DFT results

formula & symmetry & functional & result & measured \\
\hline
orthorhombic perovskite ScSmO3 & - & revPBE & electronic dielectric constant 4.80 & - \\
AlB2-type MnB2 & - & optB86b-vdW & v_L 9.10 km s⁻¹; transverse sound velocity 5.48 km s⁻¹; Debye temperature (Θ_D) 907 K & Debye temperature 630 K (calorimetric, low-temperature heat capacity) \\
CsCl-type TlBr & Pm-3m & r2SCANh & electronic dielectric constant 5.26 & electronic permittivity 5.41 (CsCl type) \\
tetragonal ThOTe & P4/nmm & AM05 & unit-cell edge length a 4.100 angstrom; cell length c 7.513 angstrom & a = 4.11, c = 7.52 Å \\